Calculated properties

| Compound | Space group | Case | Theory | Result | observed |
|---|---|---|---|---|---|
| TlGa2AlAs4 | I-4 | - | HSE | formation energy from the elements -0.34 eV per atom | - |
| YZrNi2 (010) | Pmn2_1 | non-spin-polarized | r²SCAN | WF 2.38 eV | - |
| CuMn14S14At | I-4 | - | r2SCAN+U | largest atomic magnetic moment 4.30 μB; volume magnetization μ_0M 0.00 T; energetic preference for ferromagnetism over the lowest-lying alternative ordering -95 meV per magnetic atom | - |
| Bi(TeO3)I | P2_1/c | - | HSE | formation energy from the elements -0.94 eV per atom | - |
| BaLaYSnOS | P4/nmm | - | r2SCAN+rVV10 | ΔE vs. competing phases 30 meV atom⁻¹; D(E_F) 0.12 per eV per atom | - |
| Cd2BeO3 | Cmc2_1 | - | HSE | theoretical band gap 2.20 eV | - |
| stannous telluride (SnTe) | Ama2 | - | r2SCAN+rVV10 | cell volume per atom 32.1 Å³ per atom | SnTe (Fm-3m): volume 31.55 Å³/atom (diffraction) |
| PtSi | P212121 | - | r²SCAN | shear modulus μ 74 GPa; elastic modulus (E) 196 GPa | - |
| Bi24V2O41 | C2 | - | HSE | theoretical fundamental gap including spin–orbit effects 2.57 eV | - |
| cadmium silicon diphosphide (CdSiP2) | P4_12_12 | - | r2SCAN+rVV10 | cell volume per atom 22.0 Å³ per atom | - |
| Ti16N17 (100) | P-1 | - | r2SCAN+rVV10 | surface energy 2.10 J/m^2 | - |
| TaZn2Al (111) | P4/mmm | sites: 2 | RPA, on RPBE's structures | ΔE_ads of CO at the RPA level -1.89 eV | - |